barium zirconate (I4/mcm), O-site Si (4-fold site), 1 out of 24 by revM11 (remark: doubtful) → calculated largest gap near EF 6.820 eV; vs measured: undoped BaZrO3 (perovskite, Pm-3m): band gap = 5.0 eV (powder, optical spectroscopy)
Ga1 In1 Te3 (P2₁/c), Ga-site Si, 1 out of 8 by DFT-HSE06 → calculated largest gap near EF 1.194 eV, calculated energy separation between the highest filled and lowest empty states 0.000 eV
Cu1 F12 V2, F-site O (site 6 of 6) in a sheet, dopant: O, 2.08% by DFT-PBEsol (remark: doubtful) → calculated largest gap near EF 0.506 eV
Bi2 Ge2 O7 (C2/m), O-site S (site 2 of 3), 1 out of 21 by MS1 → calculated largest gap near EF 2.228 eV, calculated energy separation between the highest filled and lowest empty states 2.228 eV
Ge1 Hg2 Te4 (I4̄), Hg-site Cd (site 1 of 2), 1 out of 10 by DFT-HSE06 → calculated largest gap near EF 0.935 eV, calculated energy separation between the highest filled and lowest empty states 0.935 eV; vs measured: undoped Ge1 Hg2 Te4 (I-4): band gap = 0.4 eV (polycrystal, Goldsmid-Sharp estimate from the measured Seebeck maximum)
ordered CdSe₀.₁₂₅Te₀.₈₇₅ (R3m), neutral Te monovacancy (site 7 of 7), 48-atom host supercell by M05 → calculated largest gap near EF 2.160 eV, calculated energy separation between the highest filled and lowest empty states 2.160 eV
C1 Cu1 N1 S1 (P6₃mc) by DFT-HSE06 → calculated largest gap near EF 3.195 eV, calculated energy separation between the highest filled and lowest empty states 3.195 eV; vs measured: band gap = 3.6 eV
Pb6 S2 Se3 Te1 (P1̄), neutral Pb monovacancy (next to 2 S, 3 Se and 1 Te), 36-atom host supercell by DFT-HSE06 → calculated largest gap near EF 1.019 eV, calculated energy separation between the highest filled and lowest empty states 0.000 eV
rutile tin dioxide, Sn-site Mn, 1 out of 8 by DFT-HSE06 → calculated largest gap near EF 2.517 eV, calculated energy separation between the highest filled and lowest empty states 2.517 eV, net magnetic moment of the simulation cell (spin only) 3 μB, maximum atom-resolved spin moment 2.841 μB; vs measured: undoped SnO2 (P42/mnm): band gap = 3.5 eV (approximate)
Al2 As7 In5 (P1) by r2SCAN0 → calculated largest gap near EF 2.016 eV, calculated energy separation between the highest filled and lowest empty states 2.016 eV
As4 Cd2 Ge1 (Pnma), Cd-site Ga, 1 out of 8 by DFT-HSE06 → calculated largest gap near EF 0.619 eV, calculated energy separation between the highest filled and lowest empty states 0.000 eV
Al5 As7 Ga3 P1 (Pm) by PBEsol+D3(BJ) → calculated largest gap near EF 1.232 eV, calculated energy separation between the highest filled and lowest empty states 1.232 eV
Ga1 In2 O6 Sc1 (Cm), neutral native O interstitial, 30-atom host supercell by DFT-PBEsol → calculated largest gap near EF 2.125 eV, calculated energy separation between the highest filled and lowest empty states 2.125 eV
Al5 As1 In1 Sb5 (P3m1) by DFT-HSE06 → calculated largest gap near EF 1.192 eV, calculated energy separation between the highest filled and lowest empty states 1.192 eV
Bi6 I12 Pb1 Pt1 (R3̄), I-site Cl (2-fold site), 1 out of 24 by DFT (LDA) → calculated largest gap near EF 1.070 eV, calculated energy separation between the highest filled and lowest empty states 1.070 eV
Cd5 S5 Te1 Zn1 (P3m1) by B3LYP → calculated largest gap near EF 0.832 eV, calculated energy separation between the highest filled and lowest empty states 0.832 eV